DFT results

Crystal & Space group & Theory & Calculated E_gap [eV] & experiment \\
\hline
GaTaO₄ & P2₁ & HSE06 hybrid DFT & 4.73 & GaTaO4 (P2/c): band gap 4.61 eV (powder, diffuse reflectance) \\
ScAlSe₃ & C2/m & HSE06 hybrid DFT & 1.94 & - \\